Compound, Space group, System, Theory, Remark, Theoretical electronic band gap [eV], measured
cubic BaCaCoO6W, "F-43m, No. 216", -, PBEsol, -, 0.00, -
monoclinic Ag2Ba4Pt, "C2/m, No. 12", "(1 1 0) surface plane, 9.0 Å thick", HSE06, -, 0.00, -
monoclinic ordered SiS0.5Se1.5, "C2/m, No. 12", -, rVV10, -, 1.48, -
tetragonal Ir8Mo, "I4/mmm, No. 139", "(1 0 0) surface plane, 12.2 Å thick", HSE06, -, 0.00, -
Hf2TiN3, P21/m, "(100) surface, 5.4 Å film", HSE06, -, 0.00, -
tetragonal Ge2Hf3, "P4/mbm, No. 127", "(1 0 1) surface plane, 6.5 Å thick", PBEsol, -, 0.00, "bulk Ge2Hf3 (P4/mbm): band gap 0 eV (metallic, no gap)"
VCuAl, -, "(001) film, about 8 Å thick, with Ag for the outermost Cu", optB86b-vdW, -, 0.00, -
ThCuAsO, P4/nmm, "(100) surface, 7.9 Å film", HSE06, -, 0.45, -
tetragonal BaCoGe, "P4/nmm, No. 129", "(1 0 1) surface plane, 14.8 Å thick", r2SCAN, doubtful: the cell isn't fully relaxed, 0.00, -
Al2SrTe4, -, "(100) film, film thickness ~12 Å, plane indexed on the ordered lattice", HSE06, -, 2.46, -
monoclinic Se4SnV, "P2/m, No. 10", -, LDA, -, 0.00, -
IrGa2, P-62m, "(10-10) surface, 18.4 Å film", LDA, -, 0.00, -
Pt8Ni, I4/mmm, "(100) surface, 16.5 Å film", PBEsol, -, 0.00, -
Mn2Bi3, R-3c, "(0001) surface, 8.7 Å film", HSE06, -, 0.00, -
orthorhombic CNTa2, "Cmc2_1, No. 36", "(1 1 0) surface plane, 8.2 Å thick", HSE03, -, 0.00, -
orthorhombic silver thioarsenate (Ag3AsS4), "Pmn2_1, No. 31", -, r2SCAN, -, 0.84, -